DFT results

| formula | space group | system | functional | theoretical direct gap Eg,dir [eV] | expt. |
|---|---|---|---|---|---|
| RbIO₃ (rubidium iodate) | Pmn2₁, no. 31 | - | HSE06 | 4.117 | RbIO3 (R3m): optical gap 4.0 eV (at an unstated temperature) |
| Zn4S3Te | R3m | (11-20) surface, 7.8 Å film | HSE12s+SOC | 2.752 | - |
| Ge₃NiPt₂Ti₃ | Imm2, no. 44 | - | HSE06 | 1.285 | - |
| TiPtSe4 | C2/m | sheet, 3 layers | HSE06+D3 | 1.370 | - |
| ordered Cs₀.₆Rb₀.₄I | C2/m, no. 12 | - | PBEsol | 3.842 | - |
| Br₃FrRb₂ | P3̄m1, no. 164 | (101̄0) slab, t_film = 17.1 Å | PBEsol | 2.988 | - |
| CdO₂Sn | P2₁/m, no. 11 | (001) slab, t_film = 15.3 Å | HSE06 | 1.985 | - |
| SeSnTeZn | P6₃mc, no. 186 | - | HSE06 | 1.327 | - |
| stannite copper cadmium germanium sulfide | - | (100) slab, t_film = 8.2 Å | HSE06 | 1.483 | bulk Cu2CdGeS4 (orthorhombic wurtzite-like, Pmn21): band gap 2.05 eV (quoted from earlier experiment) |
| ordered PdSe₀.₅S₁.₅ | Pc, no. 7 | freestanding sheet, 2-layer slab | HSE06 | 1.959 | - |
| ordered AlP₀.₄Sb₀.₆ | R3m, no. 160 | (112̄0) slab, t_film = 8.3 Å | HSE03 | 1.551 | - |
| ordered Sn₀.₂₅Ge₀.₇₅ | C2, no. 5 | (100) slab, 4.2 Å film with H-terminated surfaces | PBEsol | 1.929 | - |